MnCo2Ge [Fm-3m], Sn substituting for Ge, 1 in 8 | DFT-PBEsol | D(E) averaged from about 0.4 eV below to about 0.4 eV above E$_{F}$ 0.412 states/eV per atom | spin polarization P close to the Fermi level 61.53 % | total spin moment m$_{s}$ of the cell 40.01 μ_B | max. atomic spin moment m$_{s}$ 3.034 μ_B
CaMgO$_{6}$Sn$_{2}$ [R3, #146] | r²SCAN0 | calculated electronic band gap 5.68 eV
B$_{2}$Co$_{2}$Nd [I4/mmm, #139] | PET-OMat-S (machine-learned potential) | V/N 12.8 Å3/atom; vs experiment: B2Co2Nd (P-1): volume 12.69 Å³/atom (300 K, diffraction)
In$_{3}$Pd$_{12}$Sn [P4/mmm, #123], Ge substituting for In (site 1 of 2), site fraction 1/6 | r²SCAN+D3(BJ)-ATM | D(E) averaged from about 0.4 eV below to about 0.4 eV above E$_{F}$ 0.632 states/eV per atom
B$_{4}$Y [P4/mbm, #127], (101) surface plane, thickness t = 3.5 Å | DFT-r2SCAN | D(E) averaged from about 0.2 eV below to about 0.2 eV above E$_{F}$ 0.357 states/eV per atom
AlMgNiPt [F-43m, #216], (110) surface plane, thickness t = 17.0 Å | r²SCAN-L | calculated electronic band gap 0.00 eV
NiO$_{6}$PbSr$_{3}$ [R-3c, #167], Se substituting for O, site fraction 1/24 | DFT-r2SCAN | calculated HOMO-LUMO gap 0.543 eV
Hf$_{3}$N$_{2}$Sn [P6$_{3}$/mmc, #194], neutral Sn vacancy, calculated in a cell of 36 atoms | DFT-r2SCAN | average outward displacement of the defect's nearest neighbors -0.006 Å | maximum host-atom displacement Δr$_{max}$ 0.041 Å